Calculated properties

| Compound | Symmetry | System | Theory | Result | experiment |
|---|---|---|---|---|---|
| monoclinic C6 F4 O2 | P2_1/c | - | HSE06 hybrid DFT | calculated minimum vertical gap between the valence and conduction bands 2.80 eV | - |
| orthorhombic Mo1 O3 | Pbcn | - | GGA-PBEsol | V/N 13.6 Å^3/atom | Mo1 O3 (Pnma): volume = 12.68 Å³/atom (diffraction) |
| orthorhombic Be2 Se3 Zn1 | Cmc2_1 | - | r²SCAN+rVV10 | magnetic moment per atom 0.00 μ_B/atom | - |
| ZrV3O9 | C2/c | - | r2SCAN meta-GGA | theoretical density 2.92 g/cc; decomposition energy (negative if stable) 45 meV/atom; E_coh 6.27 eV/atom | - |
| orthorhombic Al4 La1 Pt1 | Cmcm | - | r2SCAN meta-GGA | resistivity ρ at 300 K 25.8 uOhm cm | - |
| tetragonal Ga1 In1 Te4 Tl2 | I-42m | - | r²SCAN+rVV10 | ΔE_f -0.46 eV/atom | - |
| monoclinic O11 Te4 Y2 | C2/c | - | PBE0 | magnetic moment per atom 0.00 μ_B/atom | - |
| orthorhombic O5 Sr1 Ti2 | Cmcm | gap: HSE06, wavelength: 589, thickness: 500 | r²SCAN with independent particles and HSE06's gap, at 589 nm | real part of the refractive index at 589 nm (provided the direct gap exceeds the photon energy) 2.255; Δn at 589 nm (for hν < direct E_g) 0.063 | - |
| Dy2Pd2In | P4/mbm | - | r2SCAN meta-GGA | phonon-limited electrical resistivity at room temperature in the lowest-resistivity direction 28.89 uOhm cm | - |
| tetragonal As4 Ca1 Ga2 Sn1 | I-42m | (101) surface plane | r²SCAN+rVV10 | surface energy σ 0.70 J/m² | - |
| inverse trirutile Cr2TeO6 | - | temperature: 300 | Boltzmann equation in the hybrid HSE06 | mean frequency-normalised phonon linewidth at room temperature from HSE06 Boltzmann transport 0.50 %; proportion of lattice thermal conductivity due to interband phonon tunnelling at room temperature (Boltzmann transport, HSE06) 1.00 % | - |
| cotunnite-type SrH2 | Pnma | - | r²SCAN's bands fitted to HSE06's (with spin-orbit coupling) | HSE06+SOC band gap of the bands used 4.12 eV | - |